| Crystal | Symmetry | System | Method | Remark | Result | measured |
|---|---|---|---|---|---|---|
| CdLi2O2 | P-4m2 | - | the Bethe-Salpeter equation (on r2SCAN's bands) | - | binding energy of the lowest singlet exciton by the Bethe-Salpeter equation 0.400 eV; height of the first bright exciton above the lowest singlet 0.000 meV; total oscillator strength of the first bright exciton 1.41 per nm³; best-polarised oscillator strength of the first bright exciton 2.1 per nm³; height of the lowest singlet exciton above the lowest triplet 84.9 meV | - |
| Bi4Hg3PbRb2 | P4mm | - | r2SCAN, from the optical spectrum | - | plasma energy of the free electrons 2.98 eV | - |
| antiperovskite InNSc3 | Pm-3m | - | GGA-PBEsol | - | logarithmic mean energy of the phonons that couple 30.7 meV; product of λ and the phonons' mean square energy 203 meV² | - |
| Sc2BC2 | I4/mmm | - | GGA-PBEsol | - | resistivity at 300 K 17.8 μΩ cm | - |
| C14 ZrAl2 | P63/mmc | - | r²SCAN | - | volume 17.6 Å³/atom | - |
| Cd2HgPd | I4/mmm | - | r²SCAN | - | formation energy -0.18 eV/atom | - |
| BBeZr | P-6m2 | - | r²SCAN | - | volume 11.7 Å³/atom | - |
| Li2BaCu2Si2 | R-3m | wavelength: 633, thickness: 10 | r2SCAN, from the optical spectrum | - | plasma energy of the free electrons 4.93 eV | - |
| CGaV2 MAX phase | - | - | r²SCAN | - | density 6.48 g/cm³; energy above competing phases -59 meV/atom; cohesive energy 5.54 eV/atom; states at Fermi level 0.58 per eV per atom | density 6.39 g/cm³ (theoretical density from lattice parameters) |
| Ge4RhRu3 | R3 | - | r²SCAN | - | largest atomic moment 0.27 μB; magnetisation 0.10 T; size of the spin polarisation at Fermi level 81 %; lead of parallel spins over the best other order 7 meV per magnetic atom | - |
| B2LuNaPd6 | Fm-3m | - | r²SCAN | - | volume 15.0 Å³/atom | - |
| BaCl6Hf | P-31c | - | r2SCAN+rVV10 | - | magnetic moment 0.00 μB/atom | - |
| ilmenite-type lithium tantalate | - | - | r2SCAN+rVV10 | - | formation energy -2.92 eV/atom | LiTaO3 (hexagonal, R3c): formation enthalpy -1419.2 kJ/mol (298 K) |
| SnS | Cmc21 | - | r2SCAN+rVV10 | - | formation energy -0.43 eV/atom | SnS (Pnma): formation enthalpy -100 kJ/mol (298 K) |
| mercury(II) bromide | Cmc2_1 | - | optB86b-vdW | - | density 6.26 g/cm³; energy above competing phases -104 meV/atom | density 6.109 g/cm³ (rhombic, 298 K) |
| BaCu3TeS2 | Ama2 | - | r²SCAN | - | magnetic moment 0.00 μB/atom | - |
| Ag3AuI4 | P-42m | - | r2SCAN+D4 | - | density-of-states mass of the electrons 0.23 mₑ; electrons' least distance to the next band, among the states near their edge 1.39 eV; electron mass in the lightest direction 0.24 mₑ; electron mass in the heaviest direction 0.26 mₑ; electrons' distance to the next band at their edge 1.46 eV; density-of-states mass of the holes 1.54 mₑ | - |
| cubic cesium lead tribromide | - | - | r2SCAN+rVV10 | without LO-TO splitting | highest zone-center phonon 104 cm-1 | - |
| InSr | Pm-3m | wavelength: 532, thickness: 10 | PBEsol, from the optical spectrum | - | plasma energy of the free electrons 5.41 eV | - |
| CaInMg | Pnma | - | r²SCAN | - | volume 27.5 Å³/atom | - |
| rocksalt barium telluride | - | carriers: electrons | a thermal average over PBEsol's bands (fitted to HSE06's, with spin-orbit coupling) | - | electrons' conductivity mass on HSE06's bands 0.380 mₑ | - |
| cubic perovskite cesium tin fluoride | - | - | r2SCAN with independent particles and HSE06's gap, at 589 nm | - | birefringence at 589 nm, if that lies below the direct gap 0.000; refractive index at 589 nm, if that lies below the direct gap 2.02 | - |
| AgBr6Cs2P | Fm-3m | - | r2SCAN+rVV10 | - | volume 30.9 Å³/atom | - |
| CaRu4Si4Y | P4/mmm | - | r2SCAN with the coupling to phonons | - | Sommerfeld coefficient γ in r2SCAN 14.95 mJ/(mol K²) | - |
| CuGeNb3Ti | C2 | - | GGA-PBEsol | - | magnetic moment 0.00 μB/atom | - |
| OsSi3Th2 | Imm2 | - | r2SCAN+rVV10 | - | magnetic moment 0.00 μB/atom | - |
| B2Rh2Y | I4/mmm | - | r²SCAN | - | spin polarisation of the current, negative for the minority spin 0.0 % | - |
| BaO6PbZr2 | R3 | - | r²SCAN | - | magnetic moment 0.00 μB/atom | - |
| BLiO4Zn2 | Pc | - | r²SCAN | - | density 4.72 g/cm³; energy above competing phases 23 meV/atom; cohesive energy 4.84 eV/atom | - |
| Po2Rb | I4/mmm | - | r2SCAN+rVV10 | - | formation energy -0.62 eV/atom | - |
| K2Nb2O12Si3 | P2_13 | - | GGA-PBEsol | - | computed least direct gap 3.53 eV | - |
| caesium dichloroiodide | R-3m | - | HSE06+D3 | - | volume 34.1 Å³/atom | volume 35.27 Å³/atom (diffraction) |